DFT results

orthorhombic molybdenum nickel boride; r2SCAN meta-GGA; atomic volume: 10.2 Å^3/atom [lab value: volume 10.23 Å³/atom (diffraction)]
La2NCl in R-3m; r2SCAN meta-GGA; atomic volume: 22.0 Å^3/atom